Simulation summary

YCu2 (Imma, orthorhombic) by PBEsol -> mean atomic volume 17 A^3/atom [expt.: volume 18.07 Å³/atom (diffraction)]
NaLiNb2O6 (R3, rhombohedral) by SevenNet-0 (machine-learned potential) -> mean atomic volume 12 A^3/atom
ZrSnO4 (I41/amd) by rigid-ion Morse (force field) -> mean atomic volume 13 A^3/atom
M'-yttrium orthotantalate by LDA -> mean atomic volume 12 A^3/atom [expt.: volume 12.22 Å³/atom (diffraction)]